Simulation summary

Mo2CSi [Pmm2] / DFT (r2SCAN) / calculated density: 7.497 g/cm³ / mean nearest-neighbour distance: 2.280 Å / a-axis lattice constant: 2.934 Å / b-axis lattice constant: 3.042 Å / cell length c: 5.759 Å / average first-shell bond length around the Mo site: 2.222 Å
BaTeBr [Immm] / DFT (PBEsol) / formation energy per atom: -1.78 eV per atom
Sc2CuO4 [P4/ncc] / DFT (r2SCAN) (remark: not the ground state) / calculated energy gap: 0.67 eV
LiTaRuSn [F-43m] / RPA@r²SCAN / formation energy per atom: -0.41 eV per atom
AlSiCN [P3m1] / PET-MAD-S 1.6 (machine-learned potential) / direction-averaged lattice contribution to the thermal conductivity at 300 K: 267.1 W m-1 K-1 / κ_L (⊥ c, 300 K): 292.3 W m-1 K-1 / lattice thermal conductivity parallel to c (300 K): 216.8 W m-1 K-1 / Tr(κ_L)/3 at 300 K with zero isotopic mass variance: 274.6 W m-1 K-1
Ti2MoC2Si [P63mc] / PET-OMAD-S (machine-learned potential) / lowest q = 0 optical phonon frequency ν_opt (minus sign if imaginary): 83.20 cm^-1
TiAu3 [P4/mmm] / DFT (r2SCAN) / calculated energy gap: 0.00 eV
KIn2Cu3P2 [R-3m], on the lattice of KNa2Cu3P2 / DFT (r2SCAN) (remark: without LO-TO splitting) / highest optical phonon frequency at Γ: 332 cm^-1
SrPb2O2I2 [C2/m] / DFT (r2SCAN) (remark: doubtful: it includes the strain energy of another functional's geometry) / formation energy per atom: -1.65 eV per atom
NiAgIn4 [P4/mmm] / DFT (r2SCAN) / density of states within about 0.2 eV of the Fermi energy: 0.351 states/eV per atom
ZnCd4S2Se3 [Imm2] / PET-OMat-S (machine-learned potential) / lowest q = 0 optical phonon frequency ν_opt (minus sign if imaginary): 36.35 cm^-1
Hf3VN4 [P-6m2] / MACE-MPA-0 (machine-learned potential) / elastic tensor component C44: 108.7 GPa / Poisson's ratio (Voigt–Reuss–Hill average): 0.265 / longitudinal acoustic velocity (polycrystalline average): 5.864 km s⁻¹ / polycrystalline transverse sound velocity: 3.317 km s⁻¹ / Debye temperature derived from elastic moduli: 494.5 K
BaTi2O5 [C2] / DFT (PBEsol) (remark: without LO-TO splitting) / highest optical phonon frequency at Γ: 867 cm^-1; vs expt.: highest zone-centre phonon = 881.5 cm⁻¹ (confocal Raman)
Ti2Cr [Cmcm] / LDA (VWN) / density of states within about 0.2 eV of the Fermi energy: 1.423 states/eV per atom
15R-ZnS [R3m], under uniaxial strain of -3% in the [1-100] direction / DFT (LDA) / atomic volume: 18.8 Å^3/atom; vs expt.: unstrained ZnS (15-layer polytype, R3m): volume = 19.85 Å³/atom (diffraction)
TiAuGa [F-43m] / WC / atomic volume: 18.2 Å^3/atom
BaY [P-6m2] / BLYP / atomic volume: 42.9 Å^3/atom
Ag2Al2TeS3 [C2] / DFT (r2SCAN) / average electron effective mass: 0.23 m₀
Hf4Nb4NiPd3 [I4mm] / DFT (r2SCAN) / density of states within about 0.4 eV of the Fermi energy: 0.751 states/eV per atom / excess enthalpy over a mechanical mixture of P4/nmm HfNbPd and P4/nmm HfNbNi: 9.698 meV/atom
Cu3ScIn2O6 [C2/m] / DFT (r2SCAN) / bulk modulus K: 141 GPa
Zr6C2B [P-31m] / DFT (PBEsol) / elastic tensor component C33: 180.0 GPa / elastic tensor component C44: 18.16 GPa / Poisson's ratio (Voigt–Reuss–Hill average): 0.313
HgGaAlS3Se [P1], -3% biaxial strain in the (010) plane, other dimensions held / DFT (r2SCAN) / lowest q = 0 optical phonon frequency ν_opt (minus sign if imaginary): 53.26 cm^-1 / relative permittivity ε_r (electronic contribution, averaged over directions): 6.194 / isotropically averaged refractive index n(λ → ∞): 2.489
AuAl [Pm-3m], on the lattice of PdAl / hybrid DFT (HSE06) (remark: without LO-TO splitting) / highest optical phonon frequency at Γ: 237 cm^-1
AlBAs2 [P-4m2], -3% biaxial strain in the (100) plane / DFT (r2SCAN) (remark: without LO-TO splitting) / highest optical phonon frequency at Γ: 655 cm^-1
TaNbSi2As2 [P4mm] / MS1 / density of states within about 0.2 eV of the Fermi energy: 0.221 states/eV per atom
AlIn3O6 [R3] / SevenNet-0 (machine-learned potential) / formation energy per atom: -1.91 eV per atom
ZrTiBSe [P-6m2] / LAK / atomic volume: 16.4 Å^3/atom
BeSe [P-3m1], constrained to the BeS lattice / DD-RSH-CAM / calculated energy gap: 3.69 eV; vs expt.: unstrained BeSe (F-43m): band gap = 4.0 eV
CuSiP2 [I-42d] / DFT (LDA) / formation energy per atom: -0.15 eV per atom
Sc2InAlN4 [Cmmm] / PET-OMAD-S+D3(BJ) (machine-learned potential) / bulk modulus K: 200 GPa
Ti4Ni4In2SbP [I-4] / PET-OMat-S+D3(BJ) (machine-learned potential) / VRH shear modulus G: 73.02 GPa / E_Hill: 185.8 GPa / elastic tensor component C11: 236.9 GPa / elastic tensor component C12: 82.74 GPa / elastic tensor component C13: 87.11 GPa / elastic tensor component C33: 238.4 GPa
Ru7Al [Fm-3m] / OFR2 / density of states within about 0.2 eV of the Fermi energy: 1.151 states/eV per atom